| Compound | Symmetry | System | Method | Remark | Result | measured |
|---|---|---|---|---|---|---|
| CaCe2N3 | C2/m | - | r2SCAN meta-GGA | - | formation energy -1.6 eV/atom | - |
| Np₂C₃ | I4̄3d | - | r2SCAN meta-GGA | - | chroma C* 8; lightness L* 74.9; redness a* -1; yellowness b* 8; least plasma energy over polarisations 1.03 eV; ratio of the second-greatest to the greatest of the three principal plasma energies 0.90 | - |
| TiNi₄GeO₈(110) surface | F4̄3m | - | r2SCAN+U | - | surface energy 1.7 J/m2 | - |
| Bi₁₀Se₃ | R3̄m | - | r2SCAN+D4 | - | bulk modulus 34 GPa | - |
| In4GeSe4 | Pa-3 | - | r2SCAN meta-GGA | - | density 5.51 g/cm³; energy above competing phases 15 meV/atom; cohesive energy 3.21 eV/atom | - |
| HoIn3 | Pm-3m | - | r2SCAN meta-GGA | - | formation energy -0.5 eV/atom | - |
| Al₃Ag₇(112̄) surface | C2/m | - | r2SCAN meta-GGA | - | surface energy 0.9 J/m2 | - |
| AuCsF₄ | Immm | - | PBE0, of the electrons alone, at long wavelengths | - | birefringence 0.149; refractive index 1.510 | - |
| inverse perovskite PbNd₃N | - | - | r2SCAN meta-GGA | 4f moments left out | net magnetic moment 0.0 μB/atom | - |
| Y3AlSe6 | Cmc21 | - | r2SCAN+rVV10 | - | net magnetic moment 0.0 μB/atom | - |
| Sb2TeSe2 | C2/m | - | phonons at Γ and the response to a field (r2SCAN+rVV10) | - | static permittivity, as AMSET was given it 67.2; polar phonon's effective energy 17 meV | - |
| Cd₇CaTe₈ | F4̄3m | - | r2SCAN+rVV10 | - | shear modulus 10 GPa; Young's modulus 28 GPa | - |
| CoAsS | P2₁3 | - | HSE06 with spin-orbit coupling where it matters, averaged at 300 K, over all directions | - | mean hole mass in HSE06 0.385 mₑ | - |
| orthorhombic perovskite TcSrO₃ | Pnma | - | r2SCAN meta-GGA | - | net magnetic moment 0.0 μB/atom | - |
| AlAgTeS | Cc | - | r2SCANh | without LO-TO splitting | highest zone-center phonon frequency 427 cm-1 | - |
| Pt2ZrIn | Fm-3m | - | r2SCAN meta-GGA | - | shear modulus 25 GPa; Young's modulus 71 GPa | - |
| Er₃Pr₂Se₆ | C2/m | - | r2SCAN+rVV10 | 4f moments left out | net magnetic moment 0.0 μB/atom | - |
| Sc₅Te₃(101̄1) surface | P6₃/mcm | - | r2SCAN+rVV10 | - | work function 3.1 eV | - |
| HgMgSi₂P₄ | I4̄ | - | Boltzmann equation in r2SCAN | - | share of the lattice thermal conductivity that is tunnelling between modes at 300 K by the Boltzmann equation in r2SCAN 1.65 %; ratio of the best direction's lattice thermal conductivity to the worst's at 300 K by the Boltzmann equation in r2SCAN 1.01; lattice thermal conductivity in its worst direction at 300 K by the Boltzmann equation in r2SCAN 7.21 W/(m K); mean width of the phonons, as a share of their frequency, at 300 K by the Boltzmann equation in r2SCAN 1.20 %; mean lattice thermal conductivity at 300 K by the Boltzmann equation in r2SCAN 7.26 W/(m K); mean lattice thermal conductivity in r2SCAN at 300 K in grains of 20 nm 2.16 W/(m K) | - |
| BaZrN2 | P4/nmm | - | a thermal average over PBEsol's bands (fitted to HSE06's) | - | electrons' conductivity mass 0.30 mₑ | - |
| TlMgBa₃ | Cmcm | - | G₀W₀@r2SCAN | - | lifetime of electrons at 2 eV by G0W0 3.4 fs; inelastic mean free path of electrons at 2 eV by G0W0 0.8 nm; inelastic mean free path of electrons at 5 eV by G0W0 0.3 nm; lifetime of holes at 2 eV by G0W0 1.6 fs; inelastic mean free path of holes at 2 eV by G0W0 0.6 nm | - |
| RaY2NiO5 | Immm | - | HSE06 hybrid DFT | without scattering by spins | lattice thermal conductivity along a at 300 K by the Boltzmann equation in HSE06 4.05 W/(m K); lattice thermal conductivity along b at 300 K by the Boltzmann equation in HSE06 3.44 W/(m K); lattice thermal conductivity along c at 300 K by the Boltzmann equation in HSE06 2.69 W/(m K); mean lattice thermal conductivity with one isotope of each element at 300 K by the Boltzmann equation in HSE06 3.40 W/(m K); lattice thermal conductivity in its best direction at 300 K by the Boltzmann equation in HSE06 4.05 W/(m K) | - |
| SnRhTh | P6̄2m | wavelength: 633, thickness: 10 | r2SCAN meta-GGA | - | least plasma energy over polarisations 1.63 eV; ratio of the second-greatest to the greatest of the three principal plasma energies 0.56; reflectance at 633 nm 54 %; plasmonic quality −ε1/ε2 at 633 nm 0.00; lightness L* 76; redness a* 3 | - |
| AlZn₂O₂N | Cmc2₁ | - | HSE06 hybrid DFT | - | lattice thermal conductivity along a at 300 K by the Boltzmann equation in HSE06 24.05 W/(m K); lattice thermal conductivity along b at 300 K by the Boltzmann equation in HSE06 26.83 W/(m K); lattice thermal conductivity along c at 300 K by the Boltzmann equation in HSE06 26.64 W/(m K); free path beyond which half of the heat is carried at 300 K by the Boltzmann equation in HSE06 236.8 nm; mean lattice thermal conductivity with one isotope of each element at 300 K by the Boltzmann equation in HSE06 27.12 W/(m K); share of the heat-carrying phonons' scattering that is by four-phonon collisions at 300 K by the Boltzmann equation in HSE06 5.9 % | - |
| BiAl₂Sb | I4̄2d | - | Boltzmann equation in r2SCAN+rVV10 | - | share of the lattice thermal conductivity that is tunnelling between modes at 300 K by the Boltzmann equation in r2SCAN 0.49 %; ratio of the best direction's lattice thermal conductivity to the worst's at 300 K by the Boltzmann equation in r2SCAN 1.13; lattice thermal conductivity in its worst direction at 300 K by the Boltzmann equation in r2SCAN 16.86 W/(m K); mean width of the phonons, as a share of their frequency, at 300 K by the Boltzmann equation in r2SCAN 0.27 %; mean lattice thermal conductivity in r2SCAN with dispersion forces at 300 K 18.35 W/(m K) | - |
| tetragonal BaO₂ | I4/mmm | - | PBE0 | - | formation energy -1.9 eV/atom | formation enthalpy -642 kJ/mol (298 K) |
| In₅P₃Te₃ | Pc | - | r2SCAN meta-GGA | - | bulk modulus 42 GPa | - |
| Rh₆KB₄ | P6/mmm | - | r2SCAN meta-GGA | - | volume 14 Å³/atom | - |
| perovskite CeSrO₃ | - | - | HSEsol | - | formation energy -3.3 eV/atom | formation enthalpy -1687 kJ/mol (298.15 K, solution calorimetry in HCl + KI) |
| Sc₅Ge₃ | P6₃/mcm | - | r2SCAN meta-GGA | - | product of λ and the phonons' mean square energy in r2SCAN, with any correction for spin-orbit coupling 122 meV²; logarithmic mean energy of the phonons that couple in r2SCAN, with any correction for spin-orbit coupling 20.1 meV | - |
| orthorhombic TiLa₂O₅(210) surface | - | - | r2SCAN+U+rVV10 | - | ionization energy 6.1 eV | - |
| PtBaGe | P2₁3 | - | r2SCAN, from the optical spectrum | - | plasma energy of the free electrons 2.43 eV | - |